| Compound | Space group | Functional | Remark | Result | lab value |
|---|---|---|---|---|---|
| Rb3PaPu3S8 | R-3m | r2SCAN+rVV10 | - | energy above hull 9 meV/atom; cohesive energy 4.95 eV/atom; density 5.43 g/cm³; formation energy with spin-orbit coupling -1.933 eV/atom | - |
| Dy2Mo2O7 | No. 88 | HSE06 hybrid DFT | 4f levels left out | calculated least direct gap 1.41 eV | Dy2Mo2O7 (Fd-3m): band gap = 0.17 eV (single crystal, 10 K, optical conductivity) |
| YAlO2S | P4mm | r2SCAN shifted to the HSE06 gap | - | refractive index at 589 nm (across c) 2.09; refractive index at 589 nm (along c) 2.12 | - |
| C14H11ClN4O2S | P-1 | r2SCAN+rVV10 | - | volume 10.3 Å³ per atom | - |
| Cl5MnTl2 | No. 8 | r2SCAN+U+rVV10 | - | energy above hull 81 meV/atom; density 4.69 g/cm³; formation energy with spin-orbit coupling -1.164 eV/atom | - |
| CuF2Li3O2 | No. 65 | r2SCAN shifted to the HSE06 gap | - | refractive index at long wavelengths 1.87; electronic permittivity 3.48; refractive index at 589 nm 1.94; birefringence at long wavelengths 0.568; birefringence at 589 nm 0.671; Abbe number 15 | - |
| Br6CoKSc | No. 5 | r2SCAN+U+rVV10 | - | field gradient Vzz (K) -0.73 ×10²¹ V/m²; field gradient's asymmetry (K) 0.02; quadrupole coupling size (K) 1.07 MHz; highest NQR line (K) 0.533 MHz; field gradient Vzz (Co) 7.68 ×10²¹ V/m²; field gradient's asymmetry (Co) 0.21 | - |
| KTl2Sn2Br7 | Imm2 | r2SCAN+rVV10 | - | field gradient Vzz (K) -0.67 ×10²¹ V/m²; field gradient's asymmetry (K) 0.14; quadrupole coupling size (K) 0.977 MHz; highest NQR line (K) 0.490 MHz; field gradient Vzz (Tl) -5.67 ×10²¹ V/m²; field gradient's asymmetry (Tl) 0.90 | - |
| AuHgKS2 | No. 13 | r2SCAN+rVV10 | - | mean electron effective mass 0.74 electron masses | - |
| Am2CrO7Sb | No. 74 | r2SCAN+U | - | electron density of states mass 3.2 m_e; effective density of conduction states at 300 K 1.4e+20 per cm³; distance to the next conduction band of its spin 0.14 eV; distance to the conduction bottom of the other spin 1.06 eV; hole mass 2.7 m_e; hole density of states mass 2.5 m_e | - |
| AsBa2GaGe | No. 59 | r2SCAN+rVV10 | - | band centre from the Fermi level (filled shells, Ge 4s) -7.77 eV; electrons per atom (filled shells, Ge 4p) 3.5; band centre from the Fermi level (filled shells, Ge 4p) -1.60 eV; electrons per atom (filled shells, As 4s) 1.7; band centre from the Fermi level (filled shells, As 4s) -9.95 eV; electrons per atom (filled shells, As 4p) 4.6 | - |
| Zr3Pd2CuZn3 | P-62m | r2SCAN meta-GGA | - | field gradient Vzz (Zr) 3.54 ×10²¹ V/m²; field gradient's asymmetry (Zr) 0.35; quadrupole coupling size (Zr) 15.1 MHz; highest NQR line (Zr) 4.42 MHz; field gradient Vzz (Pd) 14.0 ×10²¹ V/m²; field gradient's asymmetry (Pd) 0.00 | - |